Computed values

PBEsol predicts that Ga₂Al₂PAs₃ (space group Cm, monoclinic) has an energy of formation of -0.39 eV/atom. PBEsol predicts that cerium titanium aluminum oxide (Ce₂TiAlO₆) (space group P4/mmm, tetragonal) (remark: doubtful) has a density of states within about 0.2 eV of the Fermi level of 1.754 states/eV per atom. In the lab, Fe3Sn (P63/mmc) shows a volume of 13.98 Å³/atom (diffraction). PBE predicts that D019 Fe₃Sn (space group P6₃/mmc, hexagonal) (NSP calculation) has a volume of 12.8 Å³/atom. LDA predicts that Pt₇FeNi₈ intermetallic (space group Fmmm, orthorhombic) (remark: doubtful: it includes the strain energy of another functional's geometry) has an energy of formation of -0.03 eV/atom. Measurements on unstrained SiO2 (α-quartz, P3121) find a band gap of 8.9 eV. HSE06@PBE gives β-tridymite SiO₂ (+2.25% shear deformation between [0001] and [11̄00]) a computed band gap of 7.13 eV. LDA predicts that WSn2TaS8 (space group P3m1) has a volume of 19.2 Å³/atom. As measured, AlCu (C2/m) has a volume of 14.03 Å³/atom (diffraction). SevenNet-0 (machine-learned potential) predicts that AlCu intermetallic (space group R3̄m, rhombohedral) has a volume of 13.7 Å³/atom. PBEsol gives HgMg₃S₂Se₂ (space group P3m1, trigonal) (remark: doubtful) a static permittivity of 9.6. SevenNet-l3i5 (machine-learned potential) gives Fe₆GaSn intermetallic (space group P6̄m2, hexagonal) an elastic constant C44 of 40.76 GPa. PET-OMat-S (machine-learned potential) predicts that ordered AlP₀.₇₅As₀.₂₅ (space group Amm2, orthorhombic) (-2.4% isotropic strain within the (001) plane) has a lowest optical phonon at the zone centre (negative if imaginary) of 70.95 cm⁻¹. PBE gives manganese cobalt boride (MnCoB₄) (space group Pmm2, orthorhombic) a density of states within about 0.2 eV of the Fermi level of 0.264 states/eV per atom. PBEsol predicts that zinc tantalum oxide (ZnTa₂O₆) (space group C2/m, monoclinic) (at 15 GPa) has a lattice constant a of 9.508 Å, a lattice constant b of 3.680 Å, a lattice constant c of 6.206 Å, a density of 8.792 g/cm³, a mean distance to the nearest neighbour of 1.859 Å and a shortest distance from Zn to its first shell of neighbours of 1.862 Å. r²SCAN gives a 2D sheet of SnSeTe (at the lattice parameters of MoSeTe) (remark: doubtful) a work function of 5.43 eV. PBEsol predicts that Cu₂WS₂Se₂ (space group Fmm2, orthorhombic) (uniaxially strained by -0.8% along [010]) has a computed smallest direct gap of 1.325 eV. RPBE gives FeRhNi₂ intermetallic (space group P3m1, trigonal) an energy of formation of 0.03 eV/atom. PBEsol gives anatase TiO₂ (space group I4₁/amd, tetragonal) (uniaxially strained by -2.4% along [001]) a mean transverse strain of 0.686 %. HSE06@PBE gives SnSiGe2 (space group I-42d) a computed band gap of 0.96 eV. PET-OMat-S (machine-learned potential) gives NaLiH₂S₂ (space group Pccm, orthorhombic) a lowest optical phonon at the zone centre (negative if imaginary) of 34.07 cm⁻¹. PBE gives Ba3HfNb2O9 (space group P4/mmm) an energy of formation of -3.02 eV/atom. LDA gives Al3NP2 (space group P3m1) (+3% biaxial strain in the (0001) plane, other dimensions held) an energy relative to the unstrained cell of 20.88 meV/atom and a mean in-plane stress, positive in tension of 6.388 GPa. optB88-vdW predicts that Ga4Se3S (space group P3m1) (+1.8% shear strain between [11-20] and [0001]) has a computed smallest direct gap of 0.808 eV. PBEsol gives lithium antimonide (LiSb) (space group P4/mmm, tetragonal) a bulk modulus of 44 GPa. PBE+U predicts that Au₂MnSiO₄ (space group Pc, monoclinic) has a lattice constant a of 5.956 Å, a lattice constant b of 6.528 Å, a lattice constant c of 8.542 Å and a β of the conventional cell of 131.1 °. LDA gives ordered Mg₀.₂₅Zn₀.₇₅O (space group P3m1, trigonal) a mean electron mass of 0.20 m_e.